DFT results

diantimony tritelluride (Sb2Te3) (#166), ultrathin sheet, 1 layer | LDA | EA: 4.44 eV
hexagonal germanium(IV) oxide, neutral missing oxygen atom, 27-atom cell, Ge-rich | PBEsol | formation energy E_f: 0.68 eV
Mg2PtSi (#194), (10-10) face, 7.4 Å film | LDA | vacuum work function: 3.47 eV
M'-YTaO4 (P2/c), (010) surface, 10.8 Å film | PBEsol | EA: 3.49 eV
Ti2CN (#166), (10-10) face, 4.3 Å film | PBEsol | vacuum work function: 4.03 eV
HfSnO4 (#13) | PBE+U | average volume per atom: 14.6 Å³/atom
GaAlN2 (#8), neutral missing nitrogen atom (site 4 of 6), 36-atom cell | r2SCAN | total magnetic moment per cell: 1 Bohr magnetons | maximum local spin moment: 0.043 Bohr magnetons
PtPdGeSi (#31), (100) face, 7.1 Å film | optB88-vdW (remark: doubtful: it includes the strain energy of another functional's geometry) | surface energy: 1.51 J/m2
strontium cerium oxide (SrCeO3) (#156) | PBEsol | formation enthalpy: -3.20 eV atom⁻¹; vs observed: SrCeO3 (Pnma): formation enthalpy = -1687 kJ/mol (298.15 K, solution calorimetry in HCl + KI)
SnGeTe2 (Cm), (010) surface, 6.5 Å film | PBEsol | surface energy: 0.43 J/m2
cesium chlorostannate (Cs2SnCl6) (#225), neutral missing tin atom, 36-atom cell | PBEsol | total magnetic moment per cell: 4 Bohr magnetons | maximum local spin moment: 0.795 Bohr magnetons
zinc-blende HfC (F-43m), (110) surface, 3.6 Å film | LDA | ionization energy: 3.75 eV
PbSi5C6 (P3m1) | PBE | lattice constant a: 3.194 Å | lattice parameter c: 15.88 Å
TiMoSi2 (#25) | revTPSS | electronic density of states near the Fermi level (within about 0.4 eV): 0.444 states/eV per atom
SnPb3C2Ge2 (#160) | PET-MAD-S 1.6 (machine-learned potential) | formation enthalpy: 0.93 eV atom⁻¹
CeFe2Si2 (#139) | LDA | average volume per atom: 14.5 Å³/atom